Calculations on CaCd2P2 [P-3m1] (biaxial ε∥ = -1%, (0001) plane) with DFT (PBEsol) yield a cell volume per atom of 21.4 Å³ per atom. Experiment gives unstrained CaCd2P2 (P-3m1) a volume of 22.28 Å³/atom (diffraction).
Calculations on Hf3Nb3Ge2Si [P-62m] with mBEEF yield an E_form of -0.50 eV per atom.